Calculated properties

formula & space group & functional & volume per atom [Å³ per atom] & measured \\
\hline
SiP & R-3m & r2SCAN+D3(BJ) & 20.2 & SiP (Cmc21): volume 20.64 Å³/atom (293 K, diffraction) \\
GaAl3As2PBi & Cm & GFN1-xTB (tight binding) & 25.4 & - \\
SrRhNiGa2 & I-4m2 & GGA-PBEsol & 18.1 & - \\
Hf2TaZr3GaBi2 & Amm2 & GGA-PBEsol & 21.3 & - \\